Calculations on rhombohedral GaAlP₂ (space group R3m) (at the lattice parameters of GaAlAs₂) with DFT-r2SCAN yield a bulk modulus B of 52 GPa.
Calculations on rutile GeO2 (space group P42/mnm) (at 12 GPa) with GW (G0W0@PBE) yield a computed band-gap energy of 4.43 eV. Experimentally, GeO2 (rutile, P42/mnm) at ambient pressure has a band gap of 4.68 eV (10 K, optical absorption).
With DFT-PBE, we obtain for cubic Mn₃AlSi (space group Pm-3m) (at a pressure of 10 GPa) a near-E_F spin polarization of -24.61 % and a maximum local spin moment of 2.418 μB.
Calculations on trigonal W₃ReS₄Se₄ (space group P3m1) (under biaxial strain of -1% in the (0001) plane) with r2SCAN+D3(BJ) yield a V/N of 18.9 Å3/atom.
Calculations on hexagonal Tb₃Mn₈Sn₄ (space group P6₃mc) with DFT-PBE yield a V/N of 18.4 Å3/atom.
Calculations on tetragonal CaMnF₄ (space group I4/mcm) with r2SCAN+rVV10 (remark: doubtful: it includes the strain energy of another functional's geometry) yield a ΔE_f of -3.57 eV atom⁻¹.
With DFT (LDA), we obtain for orthorhombic Ni₃Cu₃Al₂ (space group Pmm2) a V/N of 11.0 Å3/atom.
With GW (G0W0@PBE), we obtain for hexagonal ScAlN₂ (space group P-6m2) (applied [1-100]–[0001] shear of +3%) a computed direct band gap of 2.703 eV.
Calculations on tetragonal YScN₂ (space group P4/mmm) with PBE0 yield a computed band-gap energy of 1.71 eV.
Calculations on monoclinic Mg₃Cu₅O₈ (space group Pm) with DFT (LDA) yield a crystal density of 4.878 g/cm³, an average nearest-neighbor distance of 1.917 Å, an a-axis length of 5.461 Å, a b lattice parameter of 3.159 Å, a lattice parameter c of 10.23 Å and a conventional unit cell angle β of 90.03 °.
Calculations on rhombohedral GaAl (space group R-3m) (under biaxial strain of +1.5% in the (10-10) plane) with DFT (LDA) (remark: doubtful) yield a ΔE vs. the undeformed cell of 1.179 meV per atom.
With DFT (LDA), we obtain for IrCu2Al (space group R3m) a DOS near E_F (about ±0.2 eV) of 0.444 states/eV per atom.
Calculations on Ge2Ga2O5 (space group P-3m1) with rev-vdW-DF2 yield an electron band mass of 0.97 m0.
With DFT-PBE, we obtain for zincblende ZnS an E − E(P63mc) of -0.76 meV per atom.
Calculations on SiO2 (space group P213) (-1.2% uniaxial strain along [110]) with BKS (force field) yield a V/N of 13.9 Å3/atom. When unstrained SiO2 (P213) is measured, the volume is 15.29 Å³/atom (diffraction).
Calculations on TiTaGeSi3 (space group C2) (at 3 GPa) with DFT-PBEsol yield a V/N of 14.2 Å3/atom.
Calculations on HfTiSiGe (space group Pmm2) (at 2 GPa) with DFT-PBE yield a V/N of 16.7 Å3/atom.
With LAK, we obtain for Ruddlesden-Popper Sr₃Mo₂O₇ (under biaxial strain of +2% in the (001) plane) a DOS near E_F (about ±0.4 eV) of 0.365 states/eV per atom.
With PET-OMat-S (machine-learned potential), we obtain for InGa2Sb3 (space group P3m1) an elastic constant C44 of 20.17 GPa.
With SevenNet-0 (machine-learned potential), we obtain for tetragonal NaBiPb₂O₆ (space group P4mm) a lowest optical phonon frequency at Γ (imaginary shown as negative) of -99.81 cm⁻¹.
Calculations on tetragonal NiCu₈Sb₃ (space group I-4m2) (uniaxial strain ε = +0.5% along [001]) with DFT-PBE yield a DOS near E_F (about ±0.4 eV) of 0.367 states/eV per atom.
With DFT-PBEsol, we obtain for orthorhombic FeCdIn₈ (space group C222) (applied [010]–[100] shear of +1.8%) a computed band-gap energy of 0.00 eV.
Calculations on hexagonal CuCd₄As₃ (space group P-6m2) with DFT-PBEsol yield a V/N of 21.4 Å3/atom.
Calculations on HfCo3P2 (space group P6/mmm) with MACE-MPA-0 (machine-learned potential) yield a ΔE_f of -0.74 eV atom⁻¹.
Calculations on trigonal In₂AlNAs₂ (space group P3m1) with DFT-PBEsol yield a DOS near E_F (about ±0.2 eV) of 0.119 states/eV per atom.
With DFT-PBE, we obtain for Te2SO9 (space group Cmmm) (on the lattice of W2SO9) (remark: doubtful) a DOS near E_F (about ±0.4 eV) of 0.243 states/eV per atom.
With DFT-PBEsol, we obtain for CoRhAs (space group P-62m) a V/N of 13.4 Å3/atom. In experiments on CoRhAs (Pnma), the volume is 12.99 Å³/atom (diffraction).
With DFT (LDA), we obtain for tetragonal BaSe₃ (space group P-42₁m) (uniaxial strain ε = -3% along [100]) a V/N of 25.9 Å3/atom. In the lab, unstrained BaSe3 (P-421m) shows a volume of 28.15 Å³/atom (diffraction).
Calculations on wurtzite GaN (space group P6₃mc) (under biaxial strain of +4.5% in the (0001) plane) with DFT-PBE yield a lowest optical phonon frequency at Γ (imaginary shown as negative) of 137.5 cm⁻¹.
With DFT-PBE, we obtain for wolframite-type ScTaO₄ a ΔE_f of -3.19 eV atom⁻¹.
With SevenNet-0 (machine-learned potential), we obtain for cubic Ba₄Sn₃PbO₁₂ (space group Im-3m) a lowest optical phonon frequency at Γ (imaginary shown as negative) of 19.14 cm⁻¹.
Calculations on tetragonal MoNb (space group P4/mmm) with DFT-PBE yield a Drude ħω_p (rms average over x, y and z) of 8.111 eV, a Drude plasma frequency for light polarized in the basal plane of 7.974 eV, a c-axis unscreened plasma energy of 8.379 eV, a ρ_0λ averaged over transport directions of 6.102 10⁻¹⁶ Ω m², a basal-plane ρλ of 6.304 10⁻¹⁶ Ω m² and a c-axis resistivity scaling figure of merit (ρ_0λ) of 5.734 10⁻¹⁶ Ω m².